Computed values

With DFT-r2SCAN, we obtain for pre-perovskite lead(II) titanate (I4/m) (at 10 gigapascals) a calculated direct gap Eg,dir of 2.266 eV.
Calculations on trigonal CsCdBiBr6 (P-31c) with LAK yield a calculated direct gap Eg,dir of 4.197 eV.
With MS1, we obtain for C6H4F4Br2P2 (P-1) (at 4.5 GPa) a calculated direct gap Eg,dir of 3.057 eV.
With DFT-HSE06, we obtain for trigonal Mg2CdZnO4 (P3m1) (under biaxial strain of +2.4% in the (0001) plane) a calculated direct gap Eg,dir of 2.260 eV and a mh* (harmonic average over directions) of 1.194 m0.
Calculations on C6H6 (Pbca) (+2.25% biaxial strain in the (010) plane) with MVS yield a calculated direct gap Eg,dir of 5.004 eV. Measurements on unstrained C6H6 (Pbca) find an optical gap of 4.7 eV (lowest singlet exciton).
With DFT-HSE06, we obtain for triclinic Li2CdSiTe4 (P1) a calculated direct gap Eg,dir of 1.808 eV.
Calculations on Ba2Li2HfS5 (C2/m) with DFT-PBEsol yield a calculated direct gap Eg,dir of 1.321 eV.
With DFT-PBEsol, we obtain for tetragonal perovskite strontium hafnium oxide (-0.75% uniaxial deformation along [110]) a calculated direct gap Eg,dir of 4.108 eV. In the lab, SrHfO3 (Pnma) shows a band gap of 6.1 eV (film, spectroscopic ellipsometry).
Calculations on orthorhombic CsRbLi4As2 (Pmm2) with SG4 yield a calculated direct gap Eg,dir of 0.627 eV.
Calculations on hexagonal ordered Hg0.5Zn0.5S (P63mc) with DFT-r2SCAN yield a calculated direct gap Eg,dir of 0.857 eV.
Calculations on C18H4F4N4S4 (P-1) (at 2 GPa) with HSEsol yield a calculated direct gap Eg,dir of 1.724 eV and a mh* (harmonic average over directions) of 0.665 m0.
With DFT-PBEsol, we obtain for rhombohedral InGa2BP4 (R3m) (remark: doubtful: the gap is so narrow that the bands may be crossed or inverted) a calculated direct gap Eg,dir of 0.115 eV.